tetragonal KMgP [P4/nmm]
functional: PBEsol
mean atomic volume: 24 Å³ per atom

cubic ordered PtSi$_{0.5}$Ge$_{1.5}$ [Pn$\bar{3}$m]
functional: rMS-RPBEl
mean atomic volume: 18 Å³ per atom

LuAl2GaN4 [Pmm2]
functional: PET-MAD-S 1.6 (machine-learned potential)
mean atomic volume: 12 Å³ per atom

triclinic Ag$_{2}$InGaSeTe$_{3}$ [P1]
functional: PBEsol
mean atomic volume: 30 Å³ per atom

trigonal Ag$_{2}$In$_{3}$ [P$\bar{3}$m1]
functional: rev-vdW-DF2
mean atomic volume: 24 Å³ per atom

NbIr [P4/mmm], -1% uniaxial strain along [100]
functional: LDA
mean atomic volume: 15 Å³ per atom
experiment: unstrained NbIr (P4/mmm): volume 15.68 Å³/atom (diffraction)

tetragonal YTiN [P4/nmm]
functional: r2SCAN
mean atomic volume: 16 Å³ per atom

tetragonal Ba$_{3}$BeN$_{2}$O [P4/mmm]
functional: LAK
mean atomic volume: 21 Å³ per atom

orthorhombic ordered V$_{3}$Mo$_{1.5}$W$_{0.5}$ [Amm2]
functional: HSEsol
mean atomic volume: 14 Å³ per atom

monoclinic KBrF$_{2}$ [C2/m]
functional: PBEsol
mean atomic volume: 24 Å³ per atom

tetragonal GeSi$_{2}$ [I$\bar{4}$m2], (001) in-plane biaxial strain of -2%
functional: Tersoff (force field)
mean atomic volume: 20 Å³ per atom

monoclinic Ba$_{2}$MgB$_{2}$O$_{6}$ [C2/m]
functional: r2SCAN+D3(BJ)-ATM
mean atomic volume: 12 Å³ per atom
experiment: Ba2MgB2O6 (R-3m): volume 12.38 Å³/atom (diffraction)